Simulation summary

Within LDA, Ga3NPAs (P3m1, #156) (+3.6% biaxial strain in the (11-20) plane) is found to have a volume of 19 A^3/atom.

delta-MoN (P6_3mc, #186) (+2% biaxial strain in the (0001) plane) was studied in LDA, where its volume equals 10 A^3/atom. In experiments on unstrained MoN (P63mc), the volume is 10.01 Å³/atom (diffraction).

Within AM05, alpha-quartz SiO2 (P3_221, #154) (-1% uniaxial strain along [0001]) is found to have a volume of 12 A^3/atom. In the lab, unstrained SiO2 (P3221) shows a volume of 12.56 Å³/atom (diffraction).

AlBN2 (Pm, #6) (+1.2% biaxial strain in the (001) plane) was studied in LDA, where its volume equals 9 A^3/atom.

manganese cadmium nitride (Mn2Cd2N) (Cmmm, #65) was studied in PBE, where its volume equals 16 A^3/atom.

lanthanum titanium gold silicide (La2Ti3AuSi4) (P-4m2, #115) was studied in LDA, where its volume equals 19 A^3/atom.

body-centered tetragonal ZnO was studied in revPBE, where its volume equals 13 A^3/atom. Experimentally, ZnO (P63mc) has a volume of 11.90 Å³/atom (293 K, diffraction).

Within PET-OMAD-S (machine-learned potential), Ti2NbCN2 (Imm2, #44) is found to have a volume of 10 A^3/atom.

Within PET-OMat-S (machine-learned potential), tin fluoride (SnF2) (P4_12_12, #92) (-1.6% uniaxial strain along [100]) is found to have a volume of 19 A^3/atom. When unstrained SnF2 (P212121) is measured, the volume is 18.11 Å³/atom (diffraction).

Pb4Sb2S5Te2 (R-3m, #166) was studied in LDA, where its volume equals 26 A^3/atom.

Within WC, cubic SrTiO3 (Pm-3m, #221) (at 6 GPa) is found to have a volume of 12 A^3/atom. Measurements on SrTiO3 (Pm-3m) at ambient pressure find a volume of 11.91 Å³/atom (diffraction).

Ti4CN3 (Pmmm, #47) (at 12 GPa) was studied in PBEsol, where its volume equals 9 A^3/atom.

Within LDA, Sn (P4/nmm, #129) (remark: doubtful: this method may have relaxed the cell to another structure than the given one) is found to have a volume of 26 A^3/atom. Experimentally, Sn (I41/amd) has a volume of 27.06 Å³/atom (298 K, diffraction).

HfSiC2 (P6_3mc, #186) was studied in r2SCAN, where its volume equals 13 A^3/atom.

Within MACE-MPA-0 (machine-learned potential), potassium bismuth zirconium oxide (KBiZr2O6) (Pmm2, #25) (at 2.5 GPa) is found to have a volume of 15 A^3/atom.

molybdenum iridium boride (MoIr2B4) (Immm, #71) was studied in PBE, where its volume equals 10 A^3/atom.